crystal	symmetry	system	theory	remark	result	lab value
Co	Fm-3m	-	PBEsol	-	largest local magnetic moment (spin contribution) 1.669 μ_B	Co (cubic close-packed (fcc), nanocrystalline, Fm-3m): ordered moment = 1.8 μB (film, 21.6 nm, for Co, 300 K, SQUID magnetometry)
Na2CoNiF6	C2	-	PBE+U	-	largest local magnetic moment (spin contribution) 2.810 μ_B	-
Cr2PCl	R3m	-	PBE	-	largest local magnetic moment (spin contribution) 3.842 μ_B	-
MnNiF4	Cmmm	-2.4% uniaxial strain along [100]	PBE0	-	largest local magnetic moment (spin contribution) 4.619 μ_B	-
BaNiF4	Cmc21	+1.5% uniaxial strain along [100]	vdW-DF	-	largest local magnetic moment (spin contribution) 1.705 μ_B	unstrained BaNiF4 (Cmc21): ordered moment = 2 μB (for Ni, approximate; moments along b axis)
double perovskite LiLa2RuO6	-	-	HSE06@PBE	not the ground state	largest local magnetic moment (spin contribution) 1.924 μ_B	ordered moment = 2.2 μB (powder, for Ru, neutron diffraction)
ilmenite-type MnSnO3	R-3	+3% biaxial strain parallel to (0001), zero out-of-plane strain	PBEsol	-	largest local magnetic moment (spin contribution) 4.075 μ_B; energy relative to the unstrained structure 25.86 meV/atom; mean in-plane stress (negative in compression) 10.84 GPa	-
MnSe	P63/mmc	uniaxial ε_[0001] = +1%, ε⊥ = 0	PBEsol	-	largest local magnetic moment (spin contribution) 3.877 μ_B; energy relative to the unstrained structure 0.567 meV/atom; uniaxial stress (+ tensile, − compressive) 1.213 GPa	-
Cu2V3BiO8	P-1	-	PBE+U	-	largest local magnetic moment (spin contribution) 1.860 μ_B	-
AgCr11O17	R3m	-	PBE+U	-	largest local magnetic moment (spin contribution) 3.420 μ_B	-
NaCrO2	C2/m	at a pressure of 8 GPa	RPBE	-	largest local magnetic moment (spin contribution) 2.679 μ_B	-
Li2CoMnO4	P2/c	-	r2SCAN	-	largest local magnetic moment (spin contribution) 2.890 μ_B	-